Calculated properties

Compound & Space group & Case & Method & Remark & Largest spin moment on one atom [μB] & measured \\
\hline
CrFeO3 & R-3 & - & optB88-vdW & - & 3.742 & - \\
VSnO$_4$(100) surface & Cmmm, no. 65 & 6.5 Å thick film & vdW-DF-C09 & - & 1.014 & - \\
In$_2$CS & P3m1, no. 156 & titanium-for-indium substitution (4-fold site), at a (0001) biaxial strain of +1% (ordered structure's axes), site fraction 1/18 & WC & - & 0.727 & - \\
tolbachite (copper dichloride) & - & two-dimensional (2D) nanosheet, thickness of 4 layers & LDA+U & - & 0.511 & - \\
MnTe & Cmc21 & - & LDA & - & 4.474 & MnTe (NiAs type, P63/mmc): ordered moment 5 μB (for Mn) \\
ordered W$_{0.5}$Mo$_{0.5}$O$_3$ & P4mm, no. 99 & neutral molybdenum monovacancy, 32-atom host supercell & PBEsol & - & 1.814 & - \\
H$_{12}$CrN$_4$Cl$_2$I & C2/m, no. 12 & - & r²SCAN+rVV10 & - & 2.930 & - \\
TiVO4 & Cmmm & (100) surface, 12.9 Å film & r²SCAN & - & 1.028 & - \\
calcium iridate & Cmcm, no. 63 & - & PBE & doubtful & 0.319 & - \\
rutile-type manganous fluoride & - & - & MS2 & - & 4.590 & ordered moment 5 μB (rutile, for Mn) \\
Fe$_5$Co$_2$Pt$_2$Ni & P2/m, no. 10 & - & PBEsol & - & 2.695 & - \\
cobalt(II) metavanadate & C2/m, no. 12 & - & PBEsol & - & 2.318 & ordered moment 4.77 μB (for Co, including a large orbital part, at 4 K, by neutron diffraction, on a powder) \\
VF2 & P42/mnm & neutral H interstitial, under +0.5% of biaxial strain in the (001) plane, 24-atom cell & PBEsol & doubtful & 2.672 & - \\
FeCoP$_2$S$_6$ & C2, no. 5 & - & LDA & - & 3.044 & - \\
Ni$_4$TiGeO$_8$ & F$\bar{4}$3m, no. 216 & - & PBE+U & not the ground state & 1.796 & - \\
Li$_2$NbBiO$_6$ & R3, no. 146 & titanium-for-niobium substitution, site fraction 1/4 & PBE & - & 0.136 & - \\
Mg5Zn2O7 & C2/m & neutral Mg vacancy (site 3 of 3), 42-atom cell & PBE+D4 & - & 0.236 & - \\
perovskite calcium manganese oxide(100) surface & Pnma, no. 62 & 5.4 Å thick film & PBE & not the ground state & 2.224 & - \\
bcc elemental iron(111) surface & - & 4.8 Å thick film & PBEsol & - & 2.804 & - \\
CuCdHf$_2$O$_6$ & R3, no. 146 & - & r²SCAN+rVV10 & - & 0.675 & - \\
CuAlSnO$_4$ & Imma, no. 74 & - & PBEsol & - & 0.112 & - \\
Fe$_5$CoPt$_2$Ni$_2$ & Pmm2, no. 25 & copper-for-iron substitution (next to 4 Co, 4 Fe and 4 Pt), 10% Cu-doped & PBEsol & - & 2.821 & - \\
manganese(II) molybdate & P2/c, no. 13 & tantalum-for-molybdenum substitution, site fraction 1/4 & PBE+U & not the ground state & 3.612 & - \\
silicon(IV) oxide & P$\bar{1}$, no. 2 & neutral silicon monovacancy (site 1 of 2), 36-atom host supercell & LAK & doubtful: differences from other cells or methods may come from unequal k-meshes, smearings or other settings & 0.866 & - \\